First-principles data

Task: estimate the PBE result for orthorhombic Mn6PAs3 [Cmc21, orthorhombic].
Answer: net magnetization 1.43 Bohr magnetons per atom

Task: estimate the rev-vdW-DF2 result for orthorhombic iron(II) selenide [Cmme, orthorhombic] (+1.5% [010] uniaxial strain).
Answer: net magnetization 0.00 Bohr magnetons per atom

Task: estimate the PBEsol result for tetragonal SrCaRu2O6 [I-42m, tetragonal] (4 GPa).
Answer: net magnetization 0.30 Bohr magnetons per atom

Q: What does PBEsol give for rhombohedral MgRuO3 [R-3, rhombohedral] (remark: doubtful: the run may have ended in a false, metastable or unconverged electronic or spin state)?
A: The net magnetization is 0.01 Bohr magnetons per atom.

Q: What does PBE give for cubic Mn8Fe4B [Fd-3m, cubic]?
A: The net magnetization is 0.76 Bohr magnetons per atom.

Task: estimate the PW91 result for a nanosheet of VSnSe4 (biaxial in-plane strain ε = +1.5%).
Answer: net magnetization 0.15 Bohr magnetons per atom

Task: estimate the HSE03 result for cubic perovskite PbVO3 (ferromagnetic).
Answer: net magnetization 0.20 Bohr magnetons per atom

Q: What does rev-vdW-DF2 give for trigonal VSnPtSe6 [P3m1, trigonal] (+1% (0001) biaxial strain)?
A: The net magnetization is 0.14 Bohr magnetons per atom.

In the lab, PtFe (P4/mmm) shows a net moment of 1.7 μB/atom.
Q: What does PW91 give for fct PtFe?
A: The net magnetization is 0.00 Bohr magnetons per atom.

Task: estimate the PBE+U result for orthorhombic Sr2Mn2O5 [Pbam, orthorhombic] (+0.75% (010) biaxial strain) (remark: not the ground state).
Answer: net magnetization 0.89 Bohr magnetons per atom

Task: estimate the PBE result for tetragonal dysprosium oxytelluride [I4/mmm, tetragonal] (+0.75% (001) biaxial strain).
Answer: net magnetization 1.98 Bohr magnetons per atom

Task: estimate the r2SCAN result for tetragonal Ti4CoNiCu2 [P4mm, tetragonal].
Answer: net magnetization 0.17 Bohr magnetons per atom

Task: estimate the SCAN result for tetragonal FePdB2 [I-4m2, tetragonal].
Answer: net magnetization 0.33 Bohr magnetons per atom

Task: estimate the PBE+U result for orthorhombic EuZnCl4 [Pnna, orthorhombic].
Answer: net magnetization 1.17 Bohr magnetons per atom

Q: What does PBE give for hexagonal ScMn6Sn4Ge2 [P6/mmm, hexagonal]?
A: The net magnetization is 0.93 Bohr magnetons per atom.

Q: What does PBE give for RuNbO4 [Cmmm]?
A: The net magnetization is 0.17 Bohr magnetons per atom.

Q: What does PBEsol give for hexagonal Lu3Mn3Ga2Si [P-6, hexagonal] (-2% (0001) biaxial strain)?
A: The net magnetization is 0.84 Bohr magnetons per atom.

Task: estimate the PBE result for monoclinic TiV2NbO8 [C2/m, monoclinic] (-1% (010) biaxial strain).
Answer: net magnetization 0.25 Bohr magnetons per atom

When BaRuO3 (Pm-3m) is measured, the saturation moment per atom is 0.16 μB (3C cubic perovskite).
Q: What does PBE give for cubic perovskite barium ruthenate [Pm-3m, cubic]?
A: The net magnetization is 0.42 Bohr magnetons per atom.

Task: estimate the PBEsol result for Fe2CoNi [P4/mmm].
Answer: net magnetization 1.92 Bohr magnetons per atom

Q: What does PBEsol give for monoclinic VSeO4 [P21/c, monoclinic] (ferromagnetic)?
A: The net magnetization is 0.17 Bohr magnetons per atom.

Task: estimate the PBE+U result for orthorhombic CuHgMnO4 [Cmcm, orthorhombic].
Answer: net magnetization 0.29 Bohr magnetons per atom

Task: estimate the r2SCAN+rVV10 result for rocksalt manganese(II) sulfide (6 GPa) (remark: not the ground state; doubtful).
Answer: net magnetization 2.43 Bohr magnetons per atom

Task: estimate the LDA result for full-Heusler VFe2Si.
Answer: net magnetization 0.19 Bohr magnetons per atom

Q: What does revPBE give for MnSiN2 [Pna21] (+4.5% shear strain between [100] and [001])?
A: The net magnetization is 0.00 Bohr magnetons per atom.

Q: What does r2SCAN give for hexagonal CoCu [P-6m2, hexagonal] (+1.5% (10-10) biaxial strain)?
A: The net magnetization is 0.89 Bohr magnetons per atom.

Q: What does PBEsol give for orthorhombic Fe2Co3Au3 [Pmmm, orthorhombic]?
A: The net magnetization is 1.37 Bohr magnetons per atom.

Task: estimate the LDA result for tetragonal Fe2Co3Pt3 [P4mm, tetragonal] (+1% [100] uniaxial strain).
Answer: net magnetization 1.42 Bohr magnetons per atom

Q: What does PBEsol give for cubic Fe4As [Pm-3m, cubic]?
A: The net magnetization is 1.92 Bohr magnetons per atom.

Q: What does PBEsol give for trigonal Cr5FeSe3Te3 [P3m1, trigonal]?
A: The net magnetization is 1.48 Bohr magnetons per atom.

Q: What does WC give for rhombohedral PtCoNi6 [R-3m, rhombohedral]?
A: The net magnetization is 0.70 Bohr magnetons per atom.

Q: What does PBE+D3(BJ) give for trigonal VHfTaS6 [P3m1, trigonal]?
A: The net magnetization is 0.12 Bohr magnetons per atom.